Computed values

## Pt2S3Se2TaTe (Cm)
rVV10 results
energy of formation: -0.53 eV per atom

## Cu3Au-type MnNi3, +2% uniaxial strain parallel to [110]
LDA (VWN) results
density of states within about 0.2 eV of the Fermi level: 1.287 states/eV per atom
mean Fermi velocity: 2.161 10⁵ m/s
spin polarisation near the Fermi level: 14.19 %
largest spin moment on one atom: 2.988 μB
measured: unstrained MnNi3 (Cu3Au type, ordered, Pm-3m): ordered moment 3.18 μB (for Mn, 298 K, neutron diffraction)

## BiF6Tl (R-3), (10-10)-plane biaxial strain: +2.4%, cell clamped out of plane
HSE06 results
computed smallest direct gap: 4.246 eV

## CdIn2Pt9 (P-3m1)
PBEsol results
volume: 15.9 Å³ per atom

## LaNbO6Pb2 (I4/m)
MACE-MPA-0 (machine-learned potential) results
volume: 15.7 Å³ per atom

## chalcopyrite ZnSiP2 (I-42d), -3% uniaxial strain along [110]
HSE12s results
computed band gap: 1.96 eV
measured: unstrained ZnSiP2 (I-42d): band gap 2.14 eV (124 K, pseudodirect or indirect, weak, E perpendicular to c, possibly defect-related, absorption)

## T′-La2CuO4 (I4/mmm), +2% biaxial strain in the (001) plane, other dimensions held
revTPSS results
computed band gap: 0.00 eV

## Ba2BeN2 (I4/mmm), +0.75% uniaxial strain parallel to [100]
GW (G₀W₀@PBE) results
computed smallest direct gap: 1.668 eV

## EuRhSi (P4/nmm)
PBEsol+U results
density of states within about 0.2 eV of the Fermi level: 0.436 states/eV per atom
spin polarisation near the Fermi level: -5.64 %
largest spin moment on one atom: 6.782 μB

## Cd2MgSn2Te5 (I-4m2)
r²SCAN results
volume: 38.7 Å³ per atom

## Mg2RuIn (P63/mmc)
HSE06 results
remark: doubtful: it includes the strain energy of another functional's geometry
energy of formation: -0.09 eV per atom

## AuPd (C2/m)
EAM (force field) results
lowest optical phonon at the zone centre (negative if imaginary): 62.33 cm⁻¹

## F6Li2MoNa (R-3)
LC-ωPBE results
shear modulus (Hill average): 24.80 GPa
Young's modulus (Hill average): 64.39 GPa
elastic constant C11: 83.12 GPa
elastic constant C12: 30.69 GPa
elastic constant C13: 37.64 GPa
elastic constant C33: 105.8 GPa

## La2O6SnTi (P21/c)
HSE06 results
mean distance from the Sn site to its 6 nearest neighbours: 2.446 Å

## Co3Ga2Ge (Cmmm)
rev-vdW-DF2 results
remark: doubtful: it includes the strain energy of another functional's geometry
energy of formation: -0.22 eV per atom

## Au9LiPd2 (P-3m1)
HSE06 results
bulk modulus: 136 GPa

## Ge2Pb3Se2Te3 (R3m)
PBEsol results
remark: doubtful
hole mass (harmonic mean over directions): 0.095 m_e

## HfN4Ti2V (Cmmm)
PBEsol results
density of states within about 0.2 eV of the Fermi level: 0.453 states/eV per atom
shear modulus (Hill average): 191.2 GPa
Young's modulus (Hill average): 472.3 GPa
Poisson's ratio (Hill average): 0.235
longitudinal speed of sound in a polycrystal: 8.200 km/s
transverse speed of sound in a polycrystal: 4.826 km/s

## AgBi2K2Rb3 (R-3m)
LDA results
computed band gap: 0.42 eV

## GeMg6O8 (Fm-3m)
r²SCAN results
remark: without LO-TO splitting
top optical phonon: 632 cm⁻¹

## GeRu2SiY (I4mm), ε_biax = +3% in the (001) plane
PBEsol results
lowest optical phonon at the zone centre (negative if imaginary): 120.4 cm⁻¹

## Ni3Pb (Pm-3m)
PBEsol+DMFT results
largest lasting moment of a d shell in the paramagnet: 0.110 μB
largest instantaneous moment of a d shell: 0.984 μB
mass enhancement of the quasiparticles: 1.728

## AlHfIrMg (F-43m)
PET-OMAD-S (machine-learned potential) results
volume: 16.3 Å³ per atom

## As5In6Sb (Cm)
HSE06 results
volume: 30.0 Å³ per atom

## Au2BiIn (Pm), pressure: 4 GPa
PBEsol results
density of states within about 0.2 eV of the Fermi level: 0.381 states/eV per atom
mean Fermi velocity: 9.625 10⁵ m/s

## scheelite lutetium orthovanadate, under +1.5% shear between [100] and [001]
PBEsol results
energy relative to the unstrained cell: 0.461 meV/atom
shear stress: 0.881 GPa

## CFKO3Sr (P-6m2), ε_biax = -1% in the (0001) plane
AM05 results
volume: 16.0 Å³ per atom
measured: unstrained CFKO3Sr (P-6m2): volume 16.07 Å³/atom (293 K, diffraction)

## As2PSc6Se3 (C2/m), +2.4% uniaxial strain parallel to [100]
HSE03 results
volume: 20.2 Å³ per atom

## luzonite-type Ga3InP4
r²SCAN results
density: 4.312 g/cm³
mean distance to the nearest neighbour: 2.396 Å
lattice constant a: 5.566 Å
mean distance from In to its 4 nearest neighbours: 2.509 Å
mean distance from Ga to its 4 nearest neighbours: 2.379 Å

## RhV (Cmcm)
r²SCAN results
density of states within about 0.4 eV of the Fermi level: 0.875 states/eV per atom

## AlPd2ScSr (I-4m2)
LDA results
volume: 20.5 Å³ per atom

## Ag2CdSiTe4 (I-42m)
PET-OMAD-S+D3(BJ) (machine-learned potential) results
remark: without LO-TO splitting
top optical phonon: 356 cm⁻¹